DFT results

* C9H7N5 [P-1], at 1.5 GPa: evGW0@PBEsol computed smallest direct gap 6.164 eV
* ScCuS2 [R-3m]: HSE03 computed smallest direct gap 2.985 eV, harmonic average of the effective mass of holes over crystal directions 0.476 m_0; vs measured: ScCuS2 (P3m1): smallest direct gap 2.3 eV (optical absorption)
* Sr2ZrSnO6 [P2_1/c]: HSE06 computed smallest direct gap 5.977 eV
* CsRb2AsO4 [I-42m]: r2SCANh computed smallest direct gap 4.775 eV
* skippenite (Bi2Se2Te) [R-3m]: vdW-DF-cx computed smallest direct gap 0.827 eV; vs measured: Bi2Se2Te (alloy, R-3m): band gap 0.25 eV (ARPES at 10-80 K)
* SrCuSeF [P4/nmm]: HLE17 computed smallest direct gap 2.300 eV; vs measured: SrCuSeF (P4/nmm): band gap 2.8 eV (film, UV-vis-NIR optical transmission)
* NaLi2AcP2 [P-3m1], -1.6% axial strain in the [0001] direction: HSE12 computed smallest direct gap 2.119 eV, median ħω of optical transitions 5.054 eV
* LiGe2As3 [Imm2]: HSE06 (remark: doubtful) computed smallest direct gap 0.567 eV
* CSi5 [C222]: M05-2X computed smallest direct gap 2.423 eV
* SrBi2TiO6 [R3]: AM05 computed smallest direct gap 2.975 eV
* gold(III) chloride [P2_1/c]: evGW@r2SCAN computed smallest direct gap 4.548 eV
* ordered PtS1.6Se0.4 [P-3m1], +1% axial strain in the [1-100] direction: HSE06+D3 computed smallest direct gap 1.500 eV, strain-induced change in total energy 0.952 meV/atom, applied uniaxial stress (σ > 0 for tension) 1.682 GPa
* sulfuryl chloride [Fdd2]: HSE06+D3 computed smallest direct gap 5.941 eV
* CuAlF4 [P-43m], at 4 GPa: GW (G₀W₀@LDA) computed smallest direct gap 4.202 eV
* CuAgCdGeSe2Te2 [P1], uniaxial ε_[010] = +2%, ε⊥ = 0: HSE06 computed smallest direct gap 0.604 eV
* Cd2ZnSSe2 [Cmc2_1], +2.4% axial strain in the [100] direction: TASK computed smallest direct gap 2.439 eV